[PET-OMAD-S (machine-learned potential)] V2Al3 (C2/m), -1% uniaxial strain along [001]: cell volume per atom = 14 Å3/atom
[HSE06] CdIn2SiN4 (I-42m, No. 121), external pressure of 15 GPa: relative change in volume ΔV/V0 = -7.448 %
[LDA] HfTiIr2Au2Ga2 (P-4m2, No. 115): calculated bandgap energy = 0.0 eV
[r2SCAN] Zr2Pt2GeSi (R3m, No. 160): electron effective mass m* = 1.13 m0
[r2SCAN] beta-Ga2O3 (C2/m), -1% biaxial strain in the (001) plane: lowest optical-branch frequency at the BZ center (negative for an imaginary mode) = 111.6 cm-1, mean clamped-ion dielectric constant = 3.761, static refractive index n(0) averaged over directions = 1.939; vs experiment: unstrained Ga2O3 (C2/m): electronic permittivity = 3.7 (from n squared), refractive index = 1.92 (at 589 nm)
[vdW-DF2] Ca3Sc2O6 (I4/mmm, No. 139): cell volume per atom = 15 Å3/atom
[PBEsol] MgLaNiSi2 (I-4m2), on the lattice of MgLaPdSi2: phonon resistivity ρph perpendicular to c at room temperature = 17.80 uOhm cm, c-axis electron-phonon resistivity at room temperature = 27.58 uOhm cm, λep = 0.214, electron mean free path at room temperature = 11.69 nm
[r²SCAN+rVV10] L12 Ni3Fe, -1% uniaxial deformation along [110]: calculated bandgap energy = 0.0 eV
[PBEsol] ZrRuCu2 (P4/mmm, No. 123): formation energy = -0.2 eV atom⁻¹
[HSE06] reidite (ZrSiO4): lowest optical-branch frequency at the BZ center (negative for an imaginary mode) = 201.9 cm-1
[r²SCAN-L] Ag3Si (P63/mmc, No. 194): cell volume per atom = 17 Å3/atom
[rVV10] SiSbTe3 (R-3, No. 148) (remark: doubtful: the gap is so narrow that the bands may be inverted): directionally averaged hole effective mass (harmonic mean) = 0.233 m0
[LDA] MgZn2O3 (I-4m2, No. 119), external pressure of 5 GPa: calculated minimum direct band gap = 1.496 eV; vs experiment: MgZn2O3 (alloy, P63mc): band gap = 3.99 eV (film, optical transmission)
[SOGGA] Ta3In (P4/mmm, No. 123): elastic Debye temperature θD = 299.6 K
[PBEsol] Sr3CaBi6 (C2, No. 5): cell volume per atom = 34 Å3/atom
[HSE06] Cs2PdH4 (I4/mmm, No. 139): calculated bandgap energy = 3.7 eV
[TASK] ScIn3Te6 (R3, No. 146): directionally averaged hole effective mass (harmonic mean) = 0.577 m0
[PET-OMat-S (machine-learned potential)] Au6MgAl (Fm-3m): formation energy = -0.3 eV atom⁻¹
[N12] TlInTi2O7 (C2): directionally averaged hole effective mass (harmonic mean) = 1.376 m0
[r2SCAN] Zr2AuAl3 (R-3m): length of lattice vector a = 5.348 Å, lattice parameter c = 12.84 Å, mass per unit volume = 7.212 g/cm3, mean nearest-neighbour distance = 2.794 Å
[r2SCAN] Ca2AgIn (P4/mmm): density of states within about 0.2 eV of the Fermi energy = 0.612 states/eV per atom, directionally averaged bare plasma frequency = 5.762 eV, in-plane Drude plasma frequency = 5.835 eV, Drude plasma frequency for light polarized along c = 5.613 eV, ⟨ρλ⟩ (orientational average) = 11.67 10⁻¹⁶ Ω m², bulk resistivity × MFP, basal plane = 11.32 10⁻¹⁶ Ω m²
[PBEsol] CaLuSe2 (R-3m, No. 166) (remark: without LO-TO splitting): maximum zone-center phonon frequency (no LO-TO splitting) = 215 cm-1
[HISS+SOC] CdHg4Zn3Se8 (R3m, No. 160): calculated minimum direct band gap = 0.736 eV
[PET-OMAD-S (machine-learned potential)] CsPSSe2 (Immm, No. 71): formation energy = -0.6 eV atom⁻¹